First-principles data

compound & space group & system & functional & remark & result & measured \\
\hline
rhombohedral Ti₂WC₂ & R3m & Mo_W center, 25% Mo & DFT-r2SCAN & - & N(E) within ~0.4 eV of E_F 0.299 states/eV per atom & - \\
cubic ZrIrCuAl & F4̄3m & (110) surface, 8.9 Å film & MS1 & - & electron work function 3.88 eV & - \\
hexagonal Y₂MnGa₃ & P6₃/mmc & - & HSEsol & - & calculated VBM–CBM gap 0.00 eV & - \\
triclinic Cs₂Hg₃Ge₂S₈ & P1̄ & (110) surface, 8.0 Å film & TM & - & calculated VBM–CBM gap 2.13 eV & - \\
monoclinic BaNb₂O₆ & C2/m & - & DFT-PBEsol & - & average electron effective mass 1.03 m_e & - \\
monoclinic V₂FeS₄ & C2/m & - & PBEsol+DMFT & - & largest local d moment surviving at long times in the paramagnet 2.733 μ_B; largest instantaneous d-electron local moment 2.929 μ_B & - \\
tetragonal HfTi₃Zn₄ & P4/mmm & neutral Hf_Ti center (site 1 of 2), 32-atom cell, from the pure elements & MS0 & doubtful: it includes the strain energy of another functional's geometry & formation energy 0.09 eV & - \\
monoclinic Tl₂CO₃ & C2/m & neutral Oᵢ center, 36-atom cell & DD-r2SCANH & - & calculated widest band gap in the vicinity of the Fermi level 3.852 eV; calculated electronic gap between occupied and empty levels 3.852 eV & - \\
orthorhombic BaAu & Pnma & Zn_Au center, 1 in 16 & r2SCAN+SOC & - & N(E) within ~0.4 eV of E_F 0.654 states/eV per atom & - \\
monoclinic Hf₂TiTe₆ & C2/m & free-standing 2D crystal, 2 layers & optPBE-vdW & - & N(E) within ~0.2 eV of E_F 0.329 states/eV per atom & - \\
rock-salt TmS & - & (001) surface, 5.5 Å film & DFT (LDA) & doubtful: it includes the strain energy of another functional's geometry & surface energy γ 0.85 J/m2 & - \\
InGa3Te3S & Cm & - & HSE06+D3 & - & cell volume per atom 29.9 Å³ per atom & - \\
cubic BaSrPdAg & F4̄3m & - & MS1 & doubtful: it includes the strain energy of another functional's geometry & heat of formation -0.33 eV per atom & - \\
Mg4La2PtPd & Amm2 & (010) surface, 10.7 Å film & DFT-PBEsol & - & calculated VBM–CBM gap 0.00 eV & - \\
SrNi2Ga2 & - & (101) film, about 12 Å thick (on the ordered crystal's own axes), with Si for the outermost Ga & DFT-r2SCAN & - & electron work function 4.29 eV & - \\
monoclinic NbMoWSSe₅ & Cm & - & DFT (LDA) & doubtful: it includes the strain energy of another functional's geometry & heat of formation -0.82 eV per atom & - \\
orthorhombic Zr₈Cr₃Pt & C222 & - & optPBE-vdW & - & net magnetic moment μ 0.08 μB/atom & - \\
CuAl2O4 & Fddd & - & optB88-vdW & - & N(E) within ~0.4 eV of E_F 0.499 states/eV per atom; degree of spin polarisation around E_F -64.19 %; largest single-site spin moment (m_max) 0.619 μ_B & - \\
trigonal Pt₄Ag₂Se₃S₃ & P3m1 & - & DFT-r2SCAN & - & S-wave velocity of the polycrystalline material 1.565 km/s; Θ_D (elastic) 193.7 K & - \\
tetragonal Y₄HfRh₅ & P4/mmm & (110) surface, 4.7 Å film & r2SCAN+D3(BJ) & - & calculated VBM–CBM gap 0.00 eV & - \\
CrAl₁₂ & - & film, in (001) orientation,, about 8 Å thick, with Zn for the outermost Al & DFT-PBEsol & - & net magnetic moment μ 0.17 μB/atom & - \\
Ni3InSn2 & P6/mmm & Mg substituting for In, 1 in 6 & optB86b-vdW & doubtful: it includes the strain energy of another functional's geometry & ΔE_sub -0.06 eV & - \\
rhombohedral SiBiTe₃ & R3̄ & free-standing 2D crystal, 1 layer & HSE06+D3 & - & calculated smallest direct gap 2.315 eV; harmonic average of the effective mass of holes over crystal directions 0.766 m_e & bulk SiBiTe3 (R-3): band gap = 0.25 eV (infrared absorption edge) \\
trigonal FeCo₁₁Ni₃Cu₃ & P3 & far pair & PET-OMat-S (machine-learned potential) & - & defect–defect interaction energy (negative if attractive) 0.027 eV & - \\